DFT results

r2SCAN predicts that cubic Laves phase HoPt$_2$ has an average volume per atom of 18 Å^3/atom. In experiments on HoPt2 (Fd-3m), the volume is 18.23 Å³/atom (diffraction). r2SCAN gives Ca$_3$CdO$_4$ (space group Imm2) an average volume per atom of 16 Å^3/atom. r2SCAN gives ErCrO4 (space group I41/amd) an average volume per atom of 13 Å^3/atom. As measured, it has a volume of 12.84 Å³/atom (diffraction). r2SCAN+U gives Fe-langasite Sr$_3$Fe$_3$NbSi$_2$O$_{14}$ an average volume per atom of 13 Å^3/atom. r2SCAN+rVV10 predicts that NbNiP (space group Pnma) has an average volume per atom of 13 Å^3/atom. r2SCANh gives LiSO3Cl (space group C2/m) an average volume per atom of 17 Å^3/atom. r2SCAN+rVV10 gives Sc$_4$GeTe$_3$ (space group Cmmm) an average volume per atom of 24 Å^3/atom. r2SCAN+U gives Cu2Ti3O8 (space group C2/m) an average volume per atom of 11 Å^3/atom. r2SCAN predicts that Ba6IrPd2 (space group Pnnm) has an average volume per atom of 44 Å^3/atom. r2SCAN gives YHfSn (space group I4/mmm) an average volume per atom of 26 Å^3/atom. HSE06 predicts that orthorhombic CaN$_2$Sn (space group Pna2$_1$) has an average volume per atom of 16 Å^3/atom. r2SCAN+U predicts that Li$_4$Ti$_5$V$_3$O$_{16}$ (space group P2/m) has an average volume per atom of 11 Å^3/atom. r2SCAN predicts that Sr$_2$Ge (space group Fm-3m) has an average volume per atom of 37 Å^3/atom. As measured, Sr2Ge (Pnma) has a volume of 33.67 Å³/atom (diffraction). r2SCAN predicts that delta-AuSn has an average volume per atom of 23 Å^3/atom. Measurements on it find a volume of 22.35 Å³/atom (diffraction). r2SCAN gives Ba$_3$Ir (space group P6$_3$/mcm) an average volume per atom of 51 Å^3/atom. HSE06 predicts that Ag$_3$PSe$_4$ (space group Pmn2$_1$) has an average volume per atom of 25 Å^3/atom. r2SCAN+rVV10 predicts that kusachiite (Bi$_2$CuO$_4$) has an average volume per atom of 15 Å^3/atom. When it is measured, the volume is 15.03 Å³/atom (290 K, diffraction). HSE06+D3 gives Ra3Sc2O5I2 (space group I4/mmm) an average volume per atom of 21 Å^3/atom. r2SCAN gives C15 LaOs2 (space group Fd-3m) an average volume per atom of 19 Å^3/atom. Experiment gives it a volume of 19.29 Å³/atom (diffraction). r2SCAN gives CdSb-type ZnAs an average volume per atom of 19 Å^3/atom. When ZnAs (Pbca) is measured, the volume is 19.49 Å³/atom (300 K, diffraction). r2SCAN gives Ag2ZnGeSe2S2 (space group Pmn21) an average volume per atom of 23 Å^3/atom. r2SCAN gives ordered HfGe$_{0.125}$Si$_{0.875}$ (space group P-1) an average volume per atom of 17 Å^3/atom. HSE06+D3 predicts that Ag2PbSeS2 (space group Cmc21) has an average volume per atom of 25 Å^3/atom. r2SCAN+rVV10 predicts that Cu$_3$SiTe$_4$ (space group I-42m) has an average volume per atom of 25 Å^3/atom.